DFT results

According to HSE, Mg3ZnPb2S4Se2 (P1) (on the lattice of Mg3ZnCd2S4Se2) has a calculated lowest direct band-gap energy E_dir of 2.953 eV.
According to rev-vdW-DF2, VTi3S3Se5 (P3m1) (+1.5% uniaxial strain along [1-100]) has a magnetization M of 0.1 μB/atom.
According to GLLB-SC, ZrCaSe3 (Pnma) (on the lattice of SrZrSe3) has an electron band mass of 0.64 mₑ.
At the r²SCAN level, Mg2AsBiO6 (R3) (on the lattice of Mg2ScBiO6) shows a nearest-neighbor distance averaged over all atoms of 1.941 angstrom and an average As-site bond length (6 nearest neighbors) of 1.871 angstrom.
According to GGA-PBEsol, wurtzite CdO (P63mc) (+2% uniaxial strain along [11-20]) has a mean lateral strain ε_lat of -0.985 %.
According to AM05, TaCoNi2O6 (R3) has a N(E) within ~0.2 eV of E_F of 0.719 states/eV per atom, a DOS spin polarization near E_F of -79.66 % and a largest atomic spin magnetic moment of 2.664 μB.
According to GGA-PBEsol, ordered InAs0.4P0.4Sb0.2 (P1) (P1 order with 56% unlike pairs) has a formation enthalpy of -0.2 eV atom⁻¹.
At the TPSS level, RuNaO3 (P21/m) shows a N(E) within ~0.2 eV of E_F of 0.386 states/eV per atom, a DOS spin polarization near E_F of 96.52 % and a largest atomic spin magnetic moment of 0.597 μB.
According to r²SCAN, CdAg4Au4 (I4/mmm) has a volume per atom of 18 Å³/atom.
According to HSE, PbSr2H8 (C2/m) has a calculated band-gap energy of 2.0 eV.
According to PBEsol+D3(BJ), Rb2SnCl4I2 (I4/mmm) has a formation enthalpy of -1.5 eV atom⁻¹.
At the r²SCAN level, Mg4Sb2S (I4/mmm) shows a volume per atom of 24 Å³/atom.
At the rSCAN level, In2CdCs4Cl12 (R-3m) (remark: doubtful: it includes the strain energy of another functional's geometry) shows a formation enthalpy of -1.8 eV atom⁻¹.
At the GGA-PBEsol level, Ag2CoSc3 (P4/mmm) shows a N(E) within ~0.2 eV of E_F of 0.822 states/eV per atom, a DOS spin polarization near E_F of 2.24 %, a largest atomic spin magnetic moment of 0.641 μB, a MCA energy (positive for easy-axis anisotropy) of 0.007 meV atom⁻¹, a K_u of 0.061 MJ/m³ and an orbital magnetic moment μ_L of the most magnetic species of 0.038 μB.
At the r²SCAN level, ordered Cs0.5K0.5IO3 (Pm) shows a harmonic mean of the directional hole effective masses of 0.790 mₑ.
At the r²SCAN level, a nanosheet of GeSeTe shows an a-axis length of 3.708 angstrom, a nearest-neighbor distance averaged over all atoms of 2.656 angstrom, a vertical distance between the top and bottom atoms of 3.256 angstrom, a shortest Te nearest-neighbour distance of 2.808 angstrom and a first-shell Te bond distance (max.) of 2.808 angstrom.
According to GGA-PBEsol, NiCoNa2O4 (C2/m) (+5.4% shear strain between [100] and [010]) has a nearest-neighbor distance averaged over all atoms of 1.989 angstrom, a shortest Co nearest-neighbour distance of 1.907 angstrom and a first-shell Co bond distance (max.) of 1.919 angstrom.
At the Stillinger-Weber (force field) level, ordered Cd0.8Zn0.2S0.2Te0.8 (R3m) shows a single-crystal elastic constant C44 of 19.79 GPa, a ν (Hill average) of 0.297, a longitudinal acoustic velocity (polycrystalline average) of 3.701 km/s, a transverse elastic wave velocity in the polycrystal of 1.987 km/s and a θ_D from the mean sound velocity of 210.6 K.
In the lab, CuCNS (rhombohedral beta-CuCNS, R3m) shows a smallest direct gap of 3.84 eV (film, UV-vis absorption). At the LMBJ level, β-CuCNS (R3m) (-2% biaxial strain in the (10-10) plane) shows a calculated lowest direct band-gap energy E_dir of 3.323 eV.
At the N12 level, InKCl3 (R-3) shows an electron band mass of 0.63 mₑ.
According to PET-MAD-S 1.6 (machine-learned potential), SnSeO (P31) has a volume per atom of 25 Å³/atom.
At the AM05 level, InTi4N3 (P63/mmc) (remark: doubtful: it includes the strain energy of another functional's geometry) shows a formation enthalpy of -1.7 eV atom⁻¹.
At the r²SCAN level, Au4NbZn3 (P4/mmm) shows a formation enthalpy of -0.2 eV atom⁻¹.
At the vdW-DF3-opt1 level, Zr2C3 (Cmcm) shows a N(E) within ~0.2 eV of E_F of 0.179 states/eV per atom.